At the GFN1-xTB (tight binding) level, SnSi3C4 (P-43m) (-3.6% uniaxial strain along [111]) shows an elastic strain energy of 17.54 meV per atom and a uniaxial stress (+ tensile, − compressive) of -13.45 GPa.

According to PBE, bcc In (+2% uniaxial strain along [111], other dimensions held) has an average nearest-neighbor distance of 3.293 Å, a shortest In nearest-neighbour distance of 3.293 Å and a largest In–ligand distance in the first coordination shell of 3.352 Å.

According to PBE, PtNi₃Si₄ (#26) (+2% uniaxial strain along [100]) (remark: doubtful) has an elastic strain energy of 1.757 meV per atom.

At the PBEsol level, rutile MgF₂ (-3.6% biaxial strain in the (001) plane, other dimensions held) shows an elastic strain energy of 24.46 meV per atom and a ⟨σ∥⟩ (tension positive) of -9.970 GPa.

According to PBEsol, SnHfO4 (Cmmm) has a density of 8.122 g/cm3, an average nearest-neighbor distance of 2.073 Å, an a-axis lattice constant of 6.774 Å, a unit-cell edge length b of 6.825 Å, a c lattice constant of 3.195 Å and an average distance from the Hf site to its 6 nearest neighbors of 2.072 Å.

According to PBEsol, wurtzite Si₀.₅Ge₀.₅ (#186) (-1.2% uniaxial strain along [11-20]) has a lowest optical phonon frequency at Γ (imaginary shown as negative) of 65.04 1/cm.

According to LDA, Zn₃SeTe₂ (#156) (remark: doubtful: it includes the strain energy of another functional's geometry) has a formation energy from the elements of -0.44 eV/atom.

According to PBEsol, CsLiNb2O6 (P4/mmm) (remark: doubtful) has a hole effective mass mh* harmonically averaged over directions of 0.938 m_e.

At the PBEsol level, BaZnOS (#63) (+3.6% biaxial strain in the (100) plane, other dimensions held) shows a computed minimum direct band gap of 2.201 eV.

According to PBEsol, TaNbO5 (Pmm2) has a hole effective mass mh* harmonically averaged over directions of 1.999 m_e.

At the PBE level, high-temperature clinoenstatite (MgSiO₃) (-0.5% biaxial strain in the (010) plane) shows a largest O–ligand distance in the first coordination shell of 1.693 Å and a strain perpendicular to the (010) plane of 0.375 %.

At the PBE level, ordered Ta₀.₅Nb₀.₅C (#8) shows an a-axis lattice constant of 10.51 Å, a unit-cell edge length b of 3.172 Å, a c lattice constant of 8.944 Å, a density of 10.99 g/cm3, an average nearest-neighbor distance of 2.229 Å and a conventional unit-cell parameter β of 115.2 degrees.

At the PBE level, CsCl-type CsBr (#221) shows a ν_VRH of 0.289, a longitudinal sound velocity vl (polycrystalline) of 2.568 km/s, a transverse wave speed cT in a polycrystalline solid of 1.399 km/s and a ΘD (elastic) of 136.2 K. In the lab, it shows a Poisson's ratio of 0.26 (cubic, 293 K, polycrystalline average calculated from single-crystal elastic data), a longitudinal speed of sound of 2.478 km/s (CsCl type, single crystal, 298 K, Hill average of single-crystal constants, ultrasonic pulse), a transverse speed of sound of 1.393 km/s (CsCl structure, polycrystal, derived from elastic constants and density, VRH average) and a Debye temperature of 136 K (from elastic constants).

At the rev-vdW-DF2 level, Si₈C₇Ge (#156) shows an a-axis lattice constant of 3.067 Å, a c lattice constant of 23.42 Å, a density of 3.320 g/cm3 and an average nearest-neighbor distance of 1.923 Å.

According to EAM (force field), NiCu₄ (#12) (+1.5% biaxial strain in the (001) plane) has an elastic strain energy of 2.785 meV per atom and a ⟨σ∥⟩ (tension positive) of 2.417 GPa.

At the PBE level, VCoSi (#62) (-3% biaxial strain in the (100) plane, other dimensions held) shows a DOS near EF (about ±0.4 eV) of 0.677 states/eV per atom, an elastic strain energy of 37.90 meV per atom and a ⟨σ∥⟩ (tension positive) of -17.73 GPa.

At the PBE level, Ca₂SbNbO₆ (#123) shows a computed energy band gap of 0.00 eV.

According to PBEsol, Zn2SSe (P-4m2) (P-4m2 order with 33% unlike pairs) has an a-axis lattice constant of 3.890 Å, a c lattice constant of 10.98 Å, a density of 4.831 g/cm3 and an average nearest-neighbor distance of 2.370 Å.

According to LDA, TaNb3Co8 (R3m) has a DOS near EF (about ±0.4 eV) of 1.558 states/eV per atom and a highest spin magnetic moment among all atomic sites of 0.018 Bohr magnetons.

According to MACE-MPA-0 (machine-learned potential), Be₂NiZnAl₂ (#6) (at 12 GPa) has a volume of 11.9 Å³/atom.

According to PBE, ordered MgS₀.₅Te₀.₅ (#160) has a bulk modulus K of 42 GPa.

At the GW (G0W0 from PBE) level, BeTe (#216) shows a computed minimum direct band gap of 4.643 eV. In experiments on BeTe (F-43m), the smallest direct gap is 4.1 eV (zinc blende, 300 K, optical reflection).

According to PBEsol, CaBr2 (Pnnm) (on the lattice of CaCl2) has an electron band mass of 0.69 m_e.

According to PBE, LaFeO₃ (#74) (remark: doubtful: it includes the strain energy of another functional's geometry) has a formation energy from the elements of -2.54 eV/atom. Experimentally, LaFeO3 (Pnma) has a formation enthalpy of -1374 kJ/mol (298 K).

According to r2SCAN, a freestanding sheet of La₂GeBr₂ (+0.8% biaxial strain in its plane) has an elastic strain energy of 0.960 meV per atom and a mean in-plane 2D stress (positive = tensile) of 0.625 N/m.

According to SCAN, HfSi₂ (#139) has a volume of 15.7 Å³/atom. Experimentally, HfSi2 (Cmcm) has a volume of 16.23 Å³/atom (diffraction).

At the PBEsol level, CrN (#139) (at 2.5 GPa) shows a total magnetic moment per atom of 0.00 μ_B/atom.

According to PBEsol, PtPb (P63/mmc) has a volume of 21.8 Å³/atom. Measurements on it find a volume of 21.49 Å³/atom (diffraction).

According to r2SCAN, Zr₃Ge₃N₈ (#174) has a hole effective mass mh* harmonically averaged over directions of 1.359 m_e.

According to PBE, Ti3C2F (P-4m2) has an a-axis lattice constant of 2.931 Å, a c lattice constant of 8.171 Å, a density of 4.414 g/cm3 and an average nearest-neighbor distance of 2.195 Å.

At the PBEsol level, CdBe₃Se₂Te₂ (#6) shows a density of 5.167 g/cm3, an average nearest-neighbor distance of 2.325 Å, an a-axis lattice constant of 6.899 Å, a unit-cell edge length b of 3.950 Å, a c lattice constant of 6.933 Å and a conventional unit-cell parameter β of 110.0 degrees.

According to r2SCAN, PtSn₄ (#68) (-3% uniaxial strain along [001]) has a DOS near EF (about ±0.2 eV) of 0.339 states/eV per atom.